Computed values

formula & symmetry & case & theory & remark & volume per atom [Å³ per atom] & expt. \\
\hline
ScAuO2 & P63/mmc & +1% biaxial strain in the (0001) plane & PET-OMat-S (machine-learned potential) & - & 14.4 & - \\
Au₄Bi₃Ge₄Sb & P3m1, #156 & - & HSE06 & - & 23.1 & - \\
Al₃As₃GaSb & R3m, #160 & - & PBEsol & - & 24.2 & - \\
NaBiZr2O6 & Imm2 & - & HSE06 & - & 13.4 & - \\
Al₂GaN₃ & Imm2, #44 & -2% biaxial strain parallel to (001) & PBEsol & - & 10.6 & - \\
ferroelectric lithium tantalate & - & - & LDA & - & 10.2 & volume = 10.57 Å³/atom (293 K, diffraction) \\
AuBaGe₃ & I4mm, #107 & - & vdW-DF-C09 & - & 22.7 & - \\
perovskite O₃RuY & - & - & r2SCAN & - & 11.4 & - \\
HfPTi & P6̄2m, #189 & - & HSE12 & - & 15.8 & - \\
Pb₃S₄Sn & Amm2, #38 & +1.6% biaxial strain parallel to (001) & optB86b-vdW & - & 25.8 & - \\
InMgSc₂ & Pmmm, #47 & - & MS2 & - & 22.4 & - \\
Au₂Nb₅Ta₃ & Amm2, #38 & under 2 GPa & N12 & - & 17.3 & - \\
nickel tungstate & P1̄, #2 & - & HSE06 & not the ground state & 10.7 & NiWO4 (P2/c): volume = 10.65 Å³/atom (diffraction) \\
AuGeP & R3m, #160 & - & PET-OMAD-S (machine-learned potential) & - & 21.2 & - \\
monoclinic gallium telluride & C2/m, #12 & - & PET-OMat-S+D3(BJ) (machine-learned potential) & - & 29.8 & volume = 29.94 Å³/atom (diffraction) \\
Zr2NbAg & P4/mmm & - & SCAN & - & 20.0 & - \\